First-principles data

According to PET-OMAD-S (machine-learned potential), TaNb2B6 in R-3m has a formation energy of -0.77 eV/atom.

According to DFT (PBEsol), ordered Sc0.5Al0.5N in R-3m, #166 has a computed smallest direct gap of 2.520 eV.

According to r2SCAN meta-GGA, Ti4V2CN in P-3m1, #164 has a volume of 13.0 Å³/atom.

At the DFT-LDA level, BN (boron nitride) in P-6m2, #187 ((0001)-plane biaxial strain: -1.5%) shows a computed band gap of 4.24 eV. As measured, unstrained BN (P-6m2) has an optical gap of 6.04 eV (deep-UV cryogenic micro-photoluminescence of the exciton).

According to DFT (PBEsol), B2AlN3 in P3m1, #156 (remark: without LO-TO splitting) has a highest zone-center phonon frequency of 1158 cm-1.

According to r2SCAN meta-GGA, TiNbSi (titanium niobium silicide) in P3m1, #156 has a computed band gap of 0.00 eV.

At the r2SCAN meta-GGA level, B3 zinc oxide shows a computed band gap of 1.16 eV. Measurements on ZnO (F-43m) find a band gap of 3.27 eV (zinc blende).

At the DFT (PBEsol) level, intermetallic TiAgCu2 in I-4m2, #119 shows a bulk modulus of 147 GPa.